At the PBE+D3(BJ) level, BeIBr (Ima2, no. 46) shows a maximum phonon frequency at Γ (simulation cell) of 546.1 cm-1 and a formation energy referenced to the Ibam phases of BeBr2 and BeI2 of 6.541 meV atom⁻¹.
According to PBE0, Al3As2Sb (P3m1, no. 156) has a calculated maximum gap around the Fermi energy of 1.819 eV and a calculated HOMO-LUMO energy gap ΔE_HL of 1.819 eV.
Measurements on bulk NbS2 (P63/mmc) find a band gap of 0 eV (a metal, no gap). At the PBE+D2 level, a sheet of 2H-NbS2 (P63/mmc) (1 layer) shows a calculated band-gap energy of 0.00 eV.
At the HSE06@PBE level, the GaAl2P3(100) surface (I-4m2, no. 119) (5.8 Å film) shows a calculated band-gap energy of 1.15 eV.